Simulation summary

KAg2SbSe4 (#121) | HSE06 hybrid DFT | average volume per atom: 29.8 Å³ per atom
RbO3 (P21/c), (010) surface, 11.3 Å film | DFT (PBEsol) | surface energy σ: 0.10 J/m²
InGa4As5 (#119), neutral arsenic vacancy (site 3 of 3), 30-atom cell, chemical potentials of the pure elements | PET-OMAD-S (machine-learned potential) | defect formation energy: 2.79 eV
rocksalt InN (#225) | DFT-LDA | average volume per atom: 12.4 Å³ per atom [measured: InN (P63mc): volume 15.39 Å³/atom (diffraction)]
CrRu5 (#38) | r2SCAN meta-GGA | average volume per atom: 13.2 Å³ per atom
thortveitite (Sc2Si2O7), silicon-site bismuth, 1 of 8 replaced | TM | net spin magnetisation per cell: 1 Bohr magnetons | max. atomic spin moment m_s: 0.305 Bohr magnetons
SrAs3 (C2/m) | DFT (PBEsol) | average volume per atom: 24.3 Å³ per atom
Ti13Nb3 (Amm2), Ta substituting for Ti (site 1 of 7), 1 in 26 | HSE06 hybrid DFT | density of states within about 0.4 eV of the Fermi energy: 0.780 states/eV per atom
Mn4GaAl5 (#12) | DFT (PBEsol) | density of states within about 0.2 eV of the Fermi energy: 0.575 states/eV per atom | spin polarization near E_F: -14.15 % | G_Hill: 72.39 GPa | Hill Young's modulus E_H: 180.1 GPa | max. atomic spin moment m_s: 2.273 Bohr magnetons | Poisson's ratio (Voigt–Reuss–Hill average): 0.244
FePt3 (#123), platinum-site silicon (site 2 of 2), 1 of 24 replaced | PBEsol+DMFT | largest lasting magnetic moment of any d shell in the paramagnetic regime: 2.908 Bohr magnetons | largest equal-time local magnetic moment of any d shell: 3.046 Bohr magnetons
In5Sn (#155), neutral indium vacancy (next to 10 In and 2 Sn), 24-atom host supercell, Sn-rich regime | OFR2 (remark: doubtful: it includes the strain energy of another functional's geometry) | defect formation energy: 0.31 eV
LiI (#225) | evGW0@r²SCAN | theoretical minimum direct band gap: 6.495 eV [measured: band gap 5.9 eV]
FeCo5 (010) (#65), 5.3 Å thick layer | MEAM (force field) | surface energy σ: 2.39 J/m²
PtAu2 (10-11) (#164), 11.6 Å thick layer | TM | density of states within about 0.2 eV of the Fermi energy: 0.467 states/eV per atom
Be2CdZn2Se5 (#160), neutral selenium self-interstitial, 40-atom cell, chemical potentials of the pure elements | OFR2 (remark: doubtful: it includes the strain energy of another functional's geometry) | defect formation energy: 1.70 eV
Ta5WMo6 (Immm), (001) surface, 20.3 Å film | DFT (PBEsol) | theoretical band gap: 0.00 eV
Ba2Mg17 (#166), neutral magnesium vacancy (12-fold site), 38-atom host supercell, Ba-rich regime | HSE06 hybrid DFT (remark: doubtful: it includes the strain energy of another functional's geometry) | defect formation energy: 0.97 eV
φ-AgIn2, indium-site tungsten, 1 of 16 replaced | HSE06 hybrid DFT | density of states within about 0.4 eV of the Fermi energy: 0.401 states/eV per atom
Ti2N (10-10) (#162), 11.8 Å thick layer | r2SCAN meta-GGA | surface energy σ: 2.44 J/m²
Na2Fe2OSe2 (100) (#139), 10.0 Å thick layer | HSE06 hybrid DFT | theoretical band gap: 0.00 eV
Hf6AuAs2 (#189) | DFT (PBEsol) | density of states within about 0.2 eV of the Fermi energy: 0.585 states/eV per atom | G_Hill: 71.12 GPa | Hill Young's modulus E_H: 183.6 GPa | C11: 240.1 GPa | C12: 101.4 GPa | C13: 110.5 GPa
Ti2C (I41/amd), Ga substituting for Ti, 1 in 16 | DFT (PBEsol) | substitution energy: 2.03 eV
CaTaPd6 (#123), neutral interstitial hydrogen, simulation box of 32 atoms | OFR2 (remark: doubtful) | density of states within about 0.4 eV of the Fermi energy: 0.227 states/eV per atom
FeCo2Pt3Ni2 (110) (#99), 9.4 Å thick layer | SOGGA | total magnetic moment per atom: 1.15 μB per atom
Ti3Si2Ge4 (C2) | DFT (PBEsol) | average volume per atom: 14.9 Å³ per atom
Be2CuGaSe4 (#121), copper-site silver, 1 of 4 replaced | DD-r²SCANH | theoretical widest DOS gap near the Fermi level E_F: 2.848 eV | theoretical gap between the highest occupied and lowest unoccupied levels: 2.848 eV
WPt3 (#194) | r2SCAN meta-GGA | density of states within about 0.2 eV of the Fermi energy: 0.555 states/eV per atom
FeF3 (I41/amd), Mn substituting for Fe, 1 in 8 | GAM | theoretical gap between the highest occupied and lowest unoccupied levels: 0.319 eV
Ir5Ge7 (#107), neutral germanium vacancy (site 2 of 3), 36-atom host supercell, Ge-rich regime | r2SCAN meta-GGA | defect formation energy: 1.96 eV
HfZr2N (010) (#71), 8.8 Å thick layer | r²SCAN+SOC | density of states within about 0.2 eV of the Fermi energy: 0.713 states/eV per atom
TiVO4 (010) (#26), 8.7 Å thick layer | BEEF-vdW | workfunction: 5.48 eV
NaCdAs (001) (#62), 4.0 Å thick layer | DFT (PBEsol) | ionization potential: 3.30 eV